Task: estimate the BLYP result for HfAl2 (Cmmm).
Answer: atomic volume 18.5 Å^3/atom

Q: What does GGA-PBEsol give for CuZr2Sc2 (No. 139)?
A: The atomic volume is 20.1 Å^3/atom.

As measured, CaS (Fm-3m) has a volume of 23.03 Å³/atom (diffraction).
Task: estimate the GGA-PBEsol result for CaS (calcium monosulfide) (No. 160).
Answer: atomic volume 22.7 Å^3/atom

Experimentally, FeBaO3 (R3m) has a volume of 13.08 Å³/atom (293 K, diffraction).
Q: What does HSE06 give for cubic perovskite FeBaO3?
A: The atomic volume is 12.2 Å^3/atom.

Task: estimate the SevenNet-0 (machine-learned potential) result for NiCo5Pd2Ge4 (No. 42).
Answer: atomic volume 13.1 Å^3/atom

Task: estimate the r2SCAN+SOC result for Ti4IrZn (P4/mmm).
Answer: atomic volume 15.7 Å^3/atom

Q: What does MACE-MPA-0 (machine-learned potential) give for BiLaO2S (No. 11)?
A: The atomic volume is 20.7 Å^3/atom.

Experiment gives V3Sb (Pm-3n) a volume of 15.07 Å³/atom (diffraction).
Task: estimate the PET-OMat-S (machine-learned potential) result for A15 V3Sb (No. 223).
Answer: atomic volume 15.0 Å^3/atom

Task: estimate the HSE06 result for Nb3CON (No. 44).
Answer: atomic volume 11.5 Å^3/atom

Task: estimate the LDA result for LaHTeSe (No. 6).
Answer: atomic volume 25.4 Å^3/atom

Task: estimate the BLYP result for InZnIrBa (No. 160).
Answer: atomic volume 27.5 Å^3/atom

Task: estimate the r2SCAN+D3(BJ) result for TiHf2SSe5 (No. 8) (pressurized to 1.5 GPa).
Answer: atomic volume 22.7 Å^3/atom